Formula, Symmetry, Case, Functional, Remark, Result, lab value
aluminum niobate, "P2_1/c, #14", -, PBEsol, -, lowest zone-centre optic mode frequency (negative when imaginary) -69.25 1/cm; ε_∞ (isotropic average) 5.384; long-wavelength refractive index n_∞ averaged over polarisation directions 2.320, -
C11b AlCr2, -, "ε = +2% along [100], all other strain components zero", r²SCAN, -, lowest zone-centre optic mode frequency (negative when imaginary) 223.9 1/cm, -
hcp cadmium, -, uniaxial strain ∥ [11-20]: -1.5%, LDA, -, lowest zone-centre optic mode frequency (negative when imaginary) 41.55 1/cm, -
monochlorosilane, "Cmc2_1, #36", 4 GPa, rVV10, -, lowest zone-centre optic mode frequency (negative when imaginary) 72.95 1/cm, -
Cu7Te, "Fm-3m, #225", -, GFN1-xTB (tight binding), -, lowest zone-centre optic mode frequency (negative when imaginary) 55.61 1/cm, -
BrS, "Aea2, #41", 2 GPa, rVV10, doubtful: it relaxed to a cell whose proportions differ from the given one's by over 8%, lowest zone-centre optic mode frequency (negative when imaginary) 38.57 1/cm, -
ordered AgGaS0.5Se1.5, "C2, #5", "+1.6% (001) biaxial strain, out-of-plane dimension fixed", PBEsol, -, lowest zone-centre optic mode frequency (negative when imaginary) 27.51 1/cm, -
BaGaScTe4, "P-42m, #111", -, MACE-MPA-0 (machine-learned potential), -, lowest zone-centre optic mode frequency (negative when imaginary) 32.76 1/cm, -
lanthanum vanadate, "I4_1/a, #88", C2/c starting geometry, PET-OMAD-S (machine-learned potential), -, lowest zone-centre optic mode frequency (negative when imaginary) 56.04 1/cm, -
GaRuSr2, "R3m, #160", -, HSEsol, -, lowest zone-centre optic mode frequency (negative when imaginary) 72.75 1/cm, -
ordered Mg0.25Cd0.25Hg0.5Se, "P3m1, #156", -, PBEsol, -, "lowest zone-centre optic mode frequency (negative when imaginary) 19.90 1/cm; κ_l,avg (300 K) 1.380 W/m-K; 300 K lattice thermal conductivity (LTC) transverse to the c axis 1.648 W/m-K; c-axis phonon thermal conductivity κ_ph at T = 300 K 0.846 W/m-K; directionally averaged lattice thermal conductivity at 300 K without isotope scattering 1.399 W/m-K", -
Br5ClPb2Zn, "Cm, #8", -, PBEsol, -, lowest zone-centre optic mode frequency (negative when imaginary) 30.72 1/cm; ε_∞ (isotropic average) 4.926; long-wavelength refractive index n_∞ averaged over polarisation directions 2.219, -
tungstenite (tungsten disulfide), "P6_3/mmc, #194", uniaxial strain ∥ [1-100]: -3%, rev-vdW-DF2, -, "lowest zone-centre optic mode frequency (negative when imaginary) 25.36 1/cm; κ_l,avg (300 K) 122.7 W/m-K; 300 K lattice thermal conductivity (LTC) transverse to the c axis 182.7 W/m-K; c-axis phonon thermal conductivity κ_ph at T = 300 K 2.855 W/m-K; directionally averaged lattice thermal conductivity at 300 K without isotope scattering 163.2 W/m-K", "unstrained WS2 (P63/mmc): thermal conductivity 53 W/(m K) (bilayer), thermal conductivity 124 W/(m K) (in the basal plane, 295 K), thermal conductivity 2.9 W/(m K) (along c, 295 K, frequency-domain thermoreflectance)"
γ-P3N5, Imm2, -, PBEsol, -, "lowest zone-centre optic mode frequency (negative when imaginary) 250.1 1/cm; κ_l,avg (300 K) 85.40 W/m-K; directionally averaged lattice thermal conductivity at 300 K without isotope scattering 85.57 W/m-K", -
ZrIrAuAl, F-43m, -, SevenNet-l3i5 (machine-learned potential), -, lowest zone-centre optic mode frequency (negative when imaginary) 21.32 1/cm, -
Heusler Co2MnSi, -, "+4.5% (110) biaxial strain, out-of-plane dimension fixed", PBEsol, -, lowest zone-centre optic mode frequency (negative when imaginary) 212.7 1/cm, -